Calculated properties

HSE06 gives a neutral Pt vacancy defect (next to 1 As, 7 Cu and 4 Pt) in Cu<sub>5</sub>Pt<sub>6</sub>As [Immm, No. 71] (36-atom cell, μ<sub>i</sub> = μ<sub>i</sub>(pure element)) (remark: doubtful: it includes the strain energy of another functional's geometry) a defect formation energy of 1.51 eV.
PBEsol predicts that a K-for-Sr substitution in PtSr<sub>3</sub> [P312, No. 149] (1 of 18 replaced) has a density of states within about 0.4 eV of the Fermi level of 0.545 states/eV per atom.
PBEsol gives Ta<sub>2</sub>BaAs<sub>2</sub>O<sub>11</sub> [R-3m, No. 166] a bulk modulus of 80 GPa.
LDA gives a neutral O interstitial defect in Sn<sub>3</sub>GeSi<sub>2</sub> [I-4m2, No. 119] (30-atom cell, μ<sub>i</sub> = μ<sub>i</sub>(pure element)) (remark: doubtful: it includes the strain energy of another functional's geometry) a defect formation energy of -2.76 eV.
PBEsol gives the (001) facet of InTa<sub>4</sub> [I4/m, No. 87] (6.9 Å thin film) a density of states within about 0.2 eV of the Fermi level of 0.906 states/eV per atom.
r2SCAN gives the (110) facet of Ru<sub>5</sub>Zr<sub>4</sub>Sc [P4/mmm, No. 123] (4.6 Å thin film) a work function of 4.07 eV.
r2SCAN gives Ga<sub>2</sub>AlCu<sub>2</sub>Sc [Cccm, No. 66] a density of 6.109 g/cm³, a mean distance to the nearest neighbour of 2.568 Å, a lattice constant a of 5.138 Å, a lattice constant b of 8.939 Å, a lattice constant c of 8.012 Å and a mean distance from Al to its 8 nearest neighbours of 2.530 Å.
r2SCAN gives the (101) surface of ScCr2Ga4 [I4/mmm] (3.9 Å film) (remark: doubtful: the cell's symmetry or starting geometry may have kept it from a lower structure) a net moment of 0.15 μB/atom.
HISS predicts that the (10-10) facet of GaAg<sub>2</sub>PdY<sub>4</sub> [R-3m, No. 166] (7.2 Å thin film) has a calculated band gap of 0.00 eV.
HSE06 gives CuCaO<sub>2</sub> [Cmmm, No. 65] a density of states within about 0.4 eV of the Fermi level of 0.167 states/eV per atom.
r²SCAN+rVV10 gives a Zn-for-Ga substitution (site 2 of 2) in Ga<sub>4</sub>BaO<sub>7</sub> [Pmn2<sub>1</sub>, No. 31] (1 of 16 replaced) a net spin moment of the cell of 1 μB and a largest spin moment on one atom of 0.301 μB.
r2SCAN predicts that a Mg-for-Sc substitution in Al<sub>2</sub>ScYN<sub>4</sub> [P2/m, No. 10] (1 of 4 replaced) has a substitution energy of 3.08 eV.
HSE06 gives the (010) surface of RbCaBrI2 [P21/m] (4.6 Å film) a calculated band gap of 5.06 eV.
PBEsol gives FeMnAs [P-62m, No. 189] a volume of 12.4 Å³/atom. In experiments on it, the volume is 13.38 Å³/atom (diffraction).
HSE06 gives the (100) facet of PdYBC [P4/nmm, No. 129] (7.4 Å thin film) a density of states within about 0.2 eV of the Fermi level of 0.208 states/eV per atom.
GAM predicts that Pt substituting for Ni (site 1 of 2) in MgNi2IrO6 [R3] (1 in 8) (remark: doubtful: it includes the strain energy of another functional's geometry) has a substitution energy of 0.93 eV.